In the lab, MnMoO4 (C2/m) shows a volume of 14.23 Å³/atom (diffraction). We ran DFT-HSE06 on α-manganese(II) molybdate (C2/m, No. 12) and found that its volume is 14.4 Å³/atom.
As measured, ZrRh3 (Pm-3m) has a volume of 14.68 Å³/atom (diffraction). When L12 ZrRh₃ is calculated with revPBE, the volume is 15.7 Å³/atom.
Experimentally, NdGaO3 (Pnma) has a volume of 11.44 Å³/atom (diffraction). We ran MS2 on neodymium gallium oxide (NdGaO₃) (Pnma, No. 62) and found that its volume is 11.5 Å³/atom.
Experiment gives Na2MnGe2Se6 (I4/mcm) a volume of 26.19 Å³/atom (153 K, diffraction). We ran r2SCAN+D3 on Na2MnGe2Se6 (I4/mcm) (remark: D3 may have made this false) and found that its volume is 25.7 Å³/atom.